| Compound | Symmetry | experiment | Functional | Average volume per atom [Å³ per atom] |
|---|---|---|---|---|
| Sr2SnS4 | Ama2 | volume = 26.61 Å³/atom (diffraction) | HSEsol | 26.3 |
| Pr₂O₃ | P6₃/mmc | Pr2O3 (P321): volume = 15.40 Å³/atom (diffraction) | r2SCAN | 16.3 |
| CoVO₄ | P2/c | - | r²SCAN+U+rVV10 | 8.9 |
| Fe₂ScS₄ | C2/m | - | PBE | 21.7 |
| CePt₂B | P6₂22 | volume = 17.15 Å³/atom (diffraction) | r2SCAN | 17.3 |
| CuPt11O16 | P-42m | - | r2SCAN | 12.3 |
| Na₇V₂O₂Cl₉ | Immm | - | r²SCAN+U+rVV10 | 19.5 |
| Ag₂HgSiTe₄ | Pmn2₁ | - | r²SCAN+rVV10 | 30.9 |
| rhombohedral perovskite LaAlO₃ | - | volume = 11.05 Å³/atom (diffraction) | PBE | 11.2 |
| TlFeS₂ | Ima2 | TlFeS2 (C2/m): volume = 23.69 Å³/atom (diffraction) | r2SCAN | 24.7 |
| MnNb₃O₆ | Immm | volume = 11.77 Å³/atom (298 K, diffraction) | r2SCAN | 11.8 |
| TlHgBr₃ | Pnma | - | r²SCAN+rVV10 | 31.6 |
| Tl₇Mn₂F₁₁ | Pmm2 | - | r²SCAN+U | 18.4 |
| MnF3 | Pnma | MnF3 (C2/c): volume = 12.55 Å³/atom (diffraction) | r²SCAN+U | 13.1 |
| FeBe3 | P63/mmc | - | PBE | 8.4 |
| CsOH·4H₂O | P1 | - | r²SCAN+rVV10 | 9.5 |